DFT results

In the lab, ZnK4As2 (R-3m) shows a = 5.753, c = 26.866 Å (293 K, diffraction structure refinement). We ran DFT-PBEsol on ZnK4As2 (space group R-3m) and found that its unit cell dimension a is 5.689 Å, its c lattice constant is 26.72 Å, its ρ_calc is 2.472 g/cm³ and its mean distance to the closest neighbouring atom is 2.896 Å.
We ran DFT-PBEsol on Sn3CuAu2 (space group P63/mcm) (biaxial ε_∥ = +1%, (0001) plane) and found that its mean atomic volume is 21.4 Å³/atom.
We ran HSE03 on Au5HI4 (space group I4/mmm) and found that its calculated band gap is 0.62 eV.
We ran DFT (LDA) on Mn2CaGe2 (space group I4/mmm) and found that its net spin moment is 0.72 μB per atom.
When PdNi3GeSi3 (space group Pm) is calculated with DFT-r2SCAN (remark: doubtful: it includes the strain energy of another functional's geometry), the formation energy per atom is -0.41 eV atom⁻¹.
When Pb2SrBaO6 (space group P4/mmm) is calculated with MACE-MPA-0 (machine-learned potential) (remark: without LO-TO splitting), the highest optical phonon frequency at Γ is 615 1/cm.
We ran DFT-PBEsol on Pt5Fe (space group P-3m1) (remark: doubtful: it includes the strain energy of another functional's geometry) and found that its formation energy per atom is -0.05 eV atom⁻¹.
When AgW3 (space group P2/m) (+3% (010) biaxial strain, out-of-plane dimension fixed) is calculated with PET-OMAD-S (machine-learned potential), the ΔE vs. the undeformed cell is 48.36 meV atom⁻¹ and the mean in-plane stress (negative in compression) is 15.02 GPa.
When WNbO4 (space group Cmmm) (uniaxial strain ∥ [100]: -2.4%) is calculated with DFT-PBE, the unit cell dimension a is 6.869 Å, the b-axis lattice constant is 7.088 Å, the c lattice constant is 2.832 Å, the ρ_calc is 8.206 g/cm³, the mean distance to the closest neighbouring atom is 1.996 Å and the shortest Nb–neighbor distance in the first coordination shell is 2.049 Å.
When AlSb (space group Pmmn) (biaxial ε_∥ = +0.8%, (100) plane) is calculated with DFT-PBE, the density of states N(E) averaged over approximately E_F ± 0.2 eV is 0.500 states/eV per atom, the avg. Fermi velocity v_F is 7.346 10⁵ m/s, the ΔE vs. the undeformed cell is 0.843 meV atom⁻¹ and the mean in-plane stress (negative in compression) is 0.611 GPa.
We ran r²SCAN+D3(BJ) on Ti2SrBaO6 (space group P4mm) (uniaxial strain ∥ [100]: -1.2%) and found that its ΔE vs. the undeformed cell is 1.485 meV atom⁻¹ and its σ (uniaxial, tension positive) is -3.251 GPa.
We ran DFT-PBEsol on MoBiCrSb3 (space group Pm) (uniaxial strain ∥ [100]: +2.4%) and found that its density of states N(E) averaged over approximately E_F ± 0.2 eV is 0.818 states/eV per atom, its spin polarisation in the vicinity of the Fermi level is -15.82 %, its maximum site-projected spin moment is 2.996 μ_B, its ΔE vs. the undeformed cell is 3.658 meV atom⁻¹ and its σ (uniaxial, tension positive) is 2.263 GPa.